r²SCAN gives Zn on the Ga site (Zn_Ga) in ordered Fe2Ga0.5Al2.5 (No. 123) (1 out of 4) (remark: doubtful) a density of states within about 0.4 eV of the Fermi level of 0.439 states/eV per atom, a spin polarisation near the Fermi level of -26.61 %, a net spin moment of the cell of 10.56 μB and a largest spin moment on one atom of 2.548 μB.
r²SCAN gives the Y2Al (010) surface (No. 62) (t_film = 10.1 Å) a surface energy of 1.2 J/m².
HSE06 gives SrRu2O6 (P-31m) a computed widest gap near the Fermi level of 0.269 eV and a computed gap between filled and empty levels of 0.269 eV. As measured, it has a band gap of 0.4 eV (single crystal, 10 K, Ru L3 RIXS).
HSE06 gives neutral interstitial N (N_i) in Ca9In4N (No. 2) (28-atom host supercell, chemical potentials taken from the elemental phases) (remark: doubtful: it includes the strain energy of another functional's geometry) a defect formation energy of -1.3 eV.
MS-B86bl gives a neutral Fe vacancy in BaFeRhAs2 (I-4m2) (25-atom cell, from the pure elements) (remark: doubtful: it includes the strain energy of another functional's geometry) a defect formation energy of 0.6 eV.
PBEsol gives the (110) surface of MgMnAu2 (P4/mmm) (6.8 Å film) a mean distance to the nearest neighbour of 2.711 Å, a distance between the film's outermost nuclei of 4.771 Å and a shortest distance between two atoms of 2.650 Å.
MACE-MPA-0 (machine-learned potential) gives Ag2GeS3 (No. 9) a lowest optical phonon at the zone centre (negative if imaginary) of 30.74 cm⁻¹.
HSE06 gives a neutral Ru vacancy (V_Ru) in LaRu2SiAs (No. 107) (25-atom host supercell, chemical potentials taken from the elemental phases) (remark: doubtful: it includes the strain energy of another functional's geometry) a defect formation energy of 2.3 eV.
r²SCAN+SOC gives K on the La site (K_La) (15-fold site) in La3Cu (No. 62) (1 out of 24) (remark: doubtful: it includes the strain energy of another functional's geometry) a substitution energy of 1.5 eV.
r²SCAN+rVV10 predicts that a neutral N vacancy (V_N) (site 3 of 7) in Sc4GaAl2N7 (No. 8) (28-atom host supercell, chemical potentials taken from the elemental phases) has a defect formation energy of 3.5 eV.
LDA gives Be2Hg5Te7 (No. 8) a computed gap between filled and empty levels of 0.000 eV.
PBEsol predicts that a neutral Sn-on-In antisite defect (Sn_In) (site 3 of 4) in In9SnBi2 (No. 123) (24-atom host supercell) has a density of states within about 0.4 eV of the Fermi level of 0.518 states/eV per atom.